Simulation summary

In experiments on YbMg2 (P63/mmc), the volume is 28.33 Å³/atom (diffraction). Within DFT-r2SCAN, YbMg2 (space group P63/mmc) is found to have an atomic volume of 26.8 Å³ per atom.
Within DFT-PBE, H₃B₇O₉ (space group #146) is found to have a calculated minimum vertical gap between the valence and conduction bands of 5.72 eV.